First-principles data

LiMoOsAl [F-43m], (110) surface, 10.6 Å film / HSEsol / calculated band gap 0.00 eV
rock salt tin monoselenide(1 1 0) surface [Fm-3m], slab thickness = 14.7 Å / MS1 / calculated band gap 0.00 eV [experimental value: bulk SnSe (Pnma): band gap = 0.9 eV (approximate)]
LaSe2 [P21/c] / HISS+SOC / calculated band gap 0.97 eV [experimental value: LaSe2 (P21/c): band gap = 1.06 eV (film, optical transmission)]
cubic PdMoTiZr(1 1 0) surface [F-43m], slab thickness = 6.8 Å / HSE / calculated band gap 0.00 eV
orthorhombic TaSi2C3(1 1 0) surface [Cmc2_1], slab thickness = 14.7 Å / HSE / calculated band gap 0.00 eV
orthorhombic ZnHgS2(0 1 0) surface [Pna2_1], slab thickness = 11.9 Å / HSE / calculated band gap 2.32 eV
BaSr2Zn [P4/mmm], (110) surface, 5.6 Å film / r²SCAN / calculated band gap 0.00 eV
orthorhombic CuPd2Ni2 [Cmcm] / HSE (remark: doubtful: the cell isn't fully relaxed) / calculated band gap 0.00 eV
NbTa4Mo [P-1] / HSE / calculated band gap 0.00 eV
BaGa3 [P63/mmc] / HSE / calculated band gap 0.00 eV
tetragonal PdCo4Hf5 [P4/mmm] / r²SCAN / calculated band gap 0.00 eV
rhombohedral barium bismuthate(10-10) surface, slab thickness = 3.6 Å / HSE / calculated band gap 2.38 eV
tetragonal Mn3Nb2Ta(1 1 0) surface [P4/mmm], slab thickness = 6.4 Å / HSE / calculated band gap 0.00 eV
trigonal Al3InN2P2 [P3m1] / HSEsol / calculated band gap 0.00 eV
tetragonal ZnZr2Mg2(1 0 1) surface [I4/mmm], slab thickness = 9.3 Å / HSE / calculated band gap 0.00 eV
WTi2B2, (100) film, thickness: approx. 9 Å, indexing: ordered cell, substitution: Hf for outermost Ti / optB86b-vdW / calculated band gap 0.00 eV
magnesium aluminate spinel / QSGW / calculated band gap 9.49 eV
AgCu5 [Amm2], (110) surface, 5.5 Å film / HSE / calculated band gap 0.00 eV
monoclinic Ge2PtS2Te2 [C2/m], sheet, 1 layer thick / rVV10 / calculated band gap 0.75 eV
tetragonal Al4NiPtRu2 [P4/mmm] / DFT-LDA / calculated band gap 0.00 eV
Pd2Nb, (010) film, thickness ≈ 10 Å / r²SCAN / calculated band gap 0.00 eV
orthorhombic Zr3N2(1 0 0) surface [Immm], slab thickness = 9.8 Å / r²SCAN / calculated band gap 0.00 eV
monoclinic TaTiO4 [P2/c] / HSE (remark: doubtful) / calculated band gap 1.59 eV
Y2CF2, (11-20) film, thickness: approx. 7 Å, indexing: ordered cell, substitution: Bi for outermost Y / HSEsol / calculated band gap 1.43 eV
monoclinic Pb3SSe2 [P2_1/m] / TPSS / calculated band gap 0.41 eV
cubic SnNiPdTi(1 1 0) surface [F-43m], slab thickness = 6.6 Å / HSE / calculated band gap 0.00 eV
monoclinic Ga6NSb2PAs2 [Pm] / HSE / calculated band gap 0.00 eV
tetragonal Co5Mn(1 1 0) surface [P4/mmm], slab thickness = 6.9 Å / GGA-PBEsol / calculated band gap 0.00 eV
γ-tellurium dioxide(1 0 0) surface, slab thickness = 10.7 Å / HISS / calculated band gap 4.51 eV [experimental value: bulk TeO2 (α, P41212): optical gap = 3.75 eV]
tetragonal PbSr4S5(1 1 0) surface [I4/m], slab thickness = 6.7 Å / GGA-PBEsol / calculated band gap 2.34 eV
monoclinic Bi2KRbO4(1 0 0) surface [C2], slab thickness = 9.8 Å / HSE / calculated band gap 3.20 eV
GaZn2Y3, (110) film, around 8 angstroms thick, outermost gallium swapped out for aluminum / HSE / calculated band gap 0.00 eV